DFT results

PET-OMat-S (machine-learned potential) predicts that a neutral Si-on-Pb antisite in PbSi2C3 in P63mc (36-atom cell, from the pure elements) has a formation enthalpy of -4.66 eV.
rev-vdW-DF2 gives tetragonal MgZnO2 in P-4m2 a calculated largest E_g near the Fermi energy of 2.008 eV and a calculated highest occupied to lowest unoccupied eigenvalue gap of 2.008 eV. When Mg0.5Zn0.5O (alloy) is measured, the band gap is 4.5 eV (film, metastable solid solution).
PBE gives the (11-20) trigonal InGaAsSb surface in P3m1 (8.7 Å film) an electron affinity χ of 3.98 eV.
MACE-MPA-0 (machine-learned potential) gives the (11-20) hexagonal ScCrC2 surface in P6_3/mmc (4.9 Å film) an E_surf of 2.28 J m-2.
r²SCAN+D3(BJ) predicts that neutral Vac_Ta (site 1 of 2) in orthorhombic Ta2WMoS8 in Pmm2 (24-atom cell) has an average outward breathing displacement of the defect's nearest neighbours of 0.045 Å and a maximum change in position of a host atom of 0.100 Å.
SevenNet-0 (machine-learned potential) gives Bi_Sb (next to 6 Te) in rhombohedral GeSb2STe3 in R3m (1 in 8) (remark: doubtful: it includes the strain energy of another functional's geometry) a substitution energy E_sub of -0.24 eV.
SevenNet-l3i5 (machine-learned potential) gives a neutral Pb-on-Te antisite in Pb3SeTe2 in P-3m1 (24-atom cell, from the pure elements) a formation enthalpy of 1.69 eV.
SCAN gives the (1 0 0) tetragonal gallium(III) phosphate surface in I-4 (9.9 Å film) (remark: doubtful: it includes the strain energy of another functional's geometry) an E_surf of 1.03 J m-2.
optB86b-vdW predicts that the (1 0 0) monoclinic W2MoSi6 surface in C2/m (17.8 Å film) has a density of electronic states g(E) within roughly 0.2 eV on either side of the Fermi level of 0.258 states/eV per atom.
rev-vdW-DF2 gives TiMoSe2Te2 in P3m1 a cell length a of 3.495 Å and a lattice parameter c of 13.37 Å.
r²SCAN+D3(BJ) gives the (1 0 0) tetragonal Ga3As2Sb surface in I-4m2 (4.1 Å film) (remark: doubtful: it includes the strain energy of another functional's geometry) an E_surf of 0.63 J m-2.
LDA predicts that cubic dipotassium hexachlorotungstate in Fm-3m has an E_f of -1.54 eV/atom. Experimentally, it has a formation enthalpy of -1380 kJ/mol, or -1.589 eV/atom (single crystal, 298 K).
r2SCAN predicts that the (1 0 0) tetragonal TaMoN surface in P4/nmm (6.1 Å film) has a density of electronic states g(E) within roughly 0.2 eV on either side of the Fermi level of 0.621 states/eV per atom.
PBEsol predicts that a (100) film of Fe2Co4Ni (about 10 Å thick (on the ordered crystal's own axes), with Pt for the outermost Co) has a calculated E_g of 0.00 eV.
PBE predicts that MgZn2S2Se in P3m1 has an electron effective mass of 0.17 m_0.
HSE06 predicts that the (0 0 1) elemental silicon surface (9.5 Å film, hydrogen-capped) has a calculated E_g of 1.98 eV. Experimentally, bulk Si (diamond cubic, Fd-3m) has a band gap of 1.1 eV.
r2SCAN gives the (1 1 0) fcc titanium surface (8.6 Å film) an E_surf of 2.01 J m-2. As measured, Ti (P63/mmc) has a mean surface energy of 1.7 J/m².
rev-vdW-DF2 gives orthorhombic PdSeS in Pca2_1 an E_f of -0.31 eV/atom.
r2SCAN predicts that Eu_Ba in cubic BaSr in Pm-3m (1 in 16) (remark: doubtful: it includes the strain energy of another functional's geometry) has a substitution energy E_sub of 0.04 eV.
PBE predicts that neutral Vac_Al in cubic AlGa3Sb4 in P-43m (32-atom cell, from the pure elements) (remark: doubtful) has a formation enthalpy of 2.27 eV.
MACE-MPA-0 (machine-learned potential) predicts that the (0001) surface of CO2 in P3121 (6.1 Å film) has an E_surf of -1.02 J m-2.
PBE+D3(BJ) gives tetragonal LaSnPb2 in P4/mmm an E_f of -0.55 eV/atom.
rev-vdW-DF2 gives a freestanding sheet of monoclinic TiSnSe4 in C2/m (1 layer) an E_f of -0.58 eV/atom.
rev-vdW-DF2 gives the (11-20) surface of Al2AsSb in P3m1 (8.4 Å film) a VBM depth below vacuum of 5.15 eV.
PBEsol predicts that the (0 0 1) monoclinic platinum diarsenide surface in C2/m (5.5 Å film) has a density of electronic states g(E) within roughly 0.2 eV on either side of the Fermi level of 0.331 states/eV per atom.
PBE gives the (10-10) NiAs-type iron monoselenide surface (9.9 Å film) a calculated E_g of 0.00 eV.
PBE predicts that rock-salt zirconium(III) nitride in Fm-3m (remark: doubtful: it includes the strain energy of another functional's geometry) has an E_f of -1.77 eV/atom. Experimentally, ZrN (Fm-3m) has a formation enthalpy of -365.3 kJ/mol, or -1.8928 eV/atom (298.15 K).
PET-OMat-S (machine-learned potential) predicts that TiTaGe2Si2 in F222 has a mean atomic volume of 15.4 Å³/atom.
PBE predicts that As_Ge (site 1 of 2) in R8 germanium (1 in 32) has a cell length a of 10.05 Å, a lattice parameter c of 5.974 Å, an average bond length at the dopant site (4 nearest neighbors) of 2.575 Å and a relative change in mean atomic volume of 0.708 %.
PET-OMat-S (machine-learned potential) gives neutral Se_S (site 3 of 3) in monoclinic Mo4Se4TeS3 in Cm (24-atom cell, from the pure elements) (remark: doubtful: it includes the strain energy of another functional's geometry) a formation enthalpy of 0.44 eV.
PBE gives cubic K3RbCd4Cl12 in Im-3m (remark: doubtful: the cell and its end members may not have kept one structure) an E_mix (ref. RbCdCl3 and KCdCl3, both Pm-3m) of 0.001 meV atom⁻¹.
r2SCAN gives neutral Y_i in hcp yttrium in P6_3/mmc (36-atom cell) a maximum change in position of a host atom of 0.408 Å.